{"compound": "RhLi₂O₂F", "space_group": "No. 164", "method": "GGA-PBEsol", "remark": "without LO-TO splitting", "highest phonon wavenumber at q = 0 (without LO–TO splitting) [cm^-1]": 577}
{"compound": "Sn₂Rh", "space_group": "No. 225", "system": "biaxially strained by -1% in the (001) plane", "method": "WC", "DOS near E_F (about ±0.2 eV) [states/eV per atom]": 0.387, "average Fermi velocity [10⁵ m/s]": 8.321, "strain energy per atom [meV atom⁻¹]": 1.959, "average of the two in-plane principal stresses (tension taken as positive) [GPa]": -1.533}
{"compound": "TiHfGe₄", "space_group": "No. 38", "system": "biaxially strained by -2.4% in the (001) plane", "method": "HISS+SOC", "calculated bandgap energy [eV]": 0.0}
{"compound": "AlGaLa", "space_group": "No. 194", "method": "rVV10", "DOS near E_F (about ±0.2 eV) [states/eV per atom]": 0.608}
{"compound": "AgNaBeSiSe₄", "space_group": "No. 82", "system": "-0.8% axial strain in the [110] direction", "method": "r²SCAN", "static dielectric constant κ": 9}
{"compound": "lanthanum oxytelluride", "space_group": "No. 139", "system": "+1.5% axial strain in the [110] direction", "method": "PET-OMat-S (machine-learned potential)", "mean atomic volume [Å³/atom]": 23, "expt.": "unstrained La2O2Te (I4/mmm): volume = 22.26 Å³/atom (diffraction)"}
{"compound": "Au₂LaCa", "space_group": "No. 225", "method": "SevenNet-0 (machine-learned potential)", "mean atomic volume [Å³/atom]": 26}
{"compound": "MoRu2Co", "space_group": "P4/mmm", "method": "TM", "mean atomic volume [Å³/atom]": 13}
{"compound": "IrRh₂V", "space_group": "No. 40", "method": "HSE", "mean atomic volume [Å³/atom]": 13}
{"compound": "PdRb₂O₂", "space_group": "No. 36", "method": "HSE", "mean atomic volume [Å³/atom]": 18}
{"compound": "TaLa₂NaO₆", "space_group": "No. 14", "method": "r²SCAN", "mean atomic volume [Å³/atom]": 14}
{"compound": "InAlPSb", "space_group": "Pmm2", "method": "HSE", "calculated bandgap energy [eV]": 0.9}
{"compound": "Sn₂Pb₂Se₂TeS", "space_group": "No. 8", "system": "+0.8% axial strain in the [010] direction", "method": "HSE", "cell length a [angstrom]": 14.54, "b [angstrom]": 4.365, "lattice constant c [angstrom]": 7.471, "density [g/cm^3]": 6.878, "average nearest-neighbor distance ⟨d_NN⟩ [angstrom]": 2.909, "shortest Te–X distance (X in the first shell) [angstrom]": 3.034}
{"compound": "GaSc₃N₄", "space_group": "No. 65", "method": "HSE", "mean atomic volume [Å³/atom]": 11}
{"compound": "CuGa5Te8", "space_group": "P-42m", "method": "PBEsol+D3(BJ)", "remark": "doubtful: it includes the strain energy of another functional's geometry", "heat of formation [eV atom⁻¹]": -0.2}
{"compound": "Sc₂Rb₂F₄BrCl₃", "space_group": "No. 107", "method": "LDA", "mean atomic volume [Å³/atom]": 22}